First-principles data

Crystal  Symmetry  System  Method  Calculated smallest direct gap [eV]  expt.
SrAl2C2  P-3m1  +0.5% biaxial strain in the (0001) plane  DFT (LDA)  1.334  -
Al<sub>2</sub>As<sub>3</sub>In  Imm2  -2.4% isotropic strain within the (001) plane  HSE12  2.266  -
Cs2CdO2  I4/mmm  on the lattice of Rb2CdO2  DFT (LDA)  1.919  -
Sc<sub>2</sub>Se<sub>2</sub>Te  Immm  +1.5% isotropic strain within the (100) plane  r2SCAN+rVV10  1.496  -
AgMgNaSiTe<sub>4</sub>  I-4  -  DFT-HSE06  2.461  -
ordered In<sub>0.75</sub>Ga<sub>0.25</sub>N  P-4m2  -  DFT-HSE06  0.896  -
ordered Hg<sub>0.5</sub>Zn<sub>0.5</sub>Te<sub>0.25</sub>S<sub>0.75</sub>  Cm  -  TPSSh  0.296  -
CuPN2  I-42d  -3.6% uniaxial strain along [001]  DFT-HSE06  3.661  -
cristobalite-like GeSe<sub>2</sub>  I-42d  -  optB88-vdW  1.359  GeSe2 (P21/c): band gap = 2.5 eV (crystalline)
ordered InP<sub>0.5</sub>Sb<sub>0.5</sub>  P3m1  -  HISS  0.244  -
WZ InP  -  -4.5% isotropic strain within the (10-10) plane  evGW0@PBEsol  1.166  InP (P63mc): band gap = 1.42 eV (nanostructure, 300 K, photoluminescence)
ordered Al<sub>0.25</sub>Ga<sub>0.75</sub>SeF  P3m1  at the lattice parameters of AlGa<sub>3</sub>S<sub>4</sub>F<sub>4</sub>  DD-RSH-CAM  4.803  -